1T-Gd2CBr2 was studied in r²SCAN+rVV10, where its E_f equals -1.46 eV/atom.

Within PET-OMat corrected by r²SCAN, by classical dynamics, Sm2MoSiO8 (I-4m2) (temperature: 1200) is found to have a mean linear thermal expansion coefficient from 300 to 1200 K by molecular dynamics with a DFT-corrected potential of 5.4 10⁻⁶/K.

Rh3Tl2S2 (R-3m) was studied in r²SCAN, where its volume per atom equals 18.8 A^3/atom.

CsAl(CN2)2 (I4/mcm) was studied in r²SCAN+rVV10, under hydrostatic pressure, where its bulk modulus K under hydrostatic loading equals 25 GPa.

PtInAl (P4/nmm) was studied in r²SCAN, where its E_f equals -0.78 eV/atom.

LiNiScAsO6 (R3) was studied in r²SCAN+U, where its E_f equals -2.10 eV/atom.

Within r²SCAN+U, CoTiO3 (R3c) is found to have a maximal altermagnetic spin-splitting energy of 0.18 eV and an energy gain of the most stable altermagnetic configuration over the lowest non-altermagnetic one of 3.6 meV per magnetic atom.

Tl5YS4 (P2/m) was studied in r²SCAN, where its high-frequency dielectric constant ε∞ (r2SCAN) equals 9.13.

Within r²SCAN+U, Co2Sc3F15 (Pmm2) is found to have a volume per atom of 15.9 A^3/atom.

SrAlSbTe4 (P2/c) was studied in r²SCAN, where its net magnetic moment μ equals 0.00 μB/atom.

Within PBE, Sc5NiSi4 (C2/c) is found to have a volume per atom of 18.1 A^3/atom.

MnRhIr2O5F3 (Pmn21) was studied in r²SCAN+U, where its net magnetic moment μ equals 0.00 μB/atom.

Within r²SCAN+D4, As4S7 (P1) is found to have an E_f of 0.01 eV/atom.

Within r²SCAN, Ti2InB2 (P-6m2) is found to have a B p partial density of states at the Fermi level of 0.012 per eV per atom of any kind.

Within r²SCAN+rVV10, Ba2AsI (R-3m) is found to have a density ρ of 4.80 g/cm^3, an energy above the convex hull of competing phases of -69 meV per atom and an E_coh of 4.00 eV/atom.

Experiment gives Na3AlF6 (P21/c) a volume of 11.79 Å³/atom (295 K, diffraction). Within r²SCAN, Na3AlF6 (Fm-3m) is found to have a volume per atom of 12.2 A^3/atom.

NiMnTeO6 (P-421m) was studied in r²SCAN+U, where its largest atom-resolved magnetic moment equals 2.85 μB, its μ0M equals 0.62 T, its magnitude of the spin polarisation P at the Fermi energy equals 100 % and its energetic preference for ferromagnetism over the lowest-lying alternative ordering equals 5 meV per magnetic atom.

As measured, AgCrO2 (R-3m) has a band gap of 1.68 eV. Within r²SCAN+U+rVV10, delafossite AgCrO2 (R-3m) is found to have a calculated band gap of 1.93 eV.

KTaSe3 (Pna21) was studied in HSE06, where its calculated minimum direct energy gap equals 0.20 eV.

Within r²SCAN, Ti2Ni2In (P4/mbm) is found to have a density ρ of 7.39 g/cm^3, an energy above the convex hull of competing phases of 5 meV per atom, an E_coh of 4.65 eV/atom and a DOS at the Fermi level of 0.53 per eV per atom.

TlHg2AsBr2 (I-42d) was studied in HSE06, where its calculated band gap equals 1.71 eV.

Within r²SCAN+rVV10, CsAu3S2 (P-3m1) is found to have an E_f of -0.52 eV/atom.

KVMoO6 (Pnma) was studied in r²SCAN, where its volume per atom equals 14.3 A^3/atom.

Li2Ti2WOF14 (C2) was studied in r²SCAN+rVV10, where its E_f equals -3.36 eV/atom.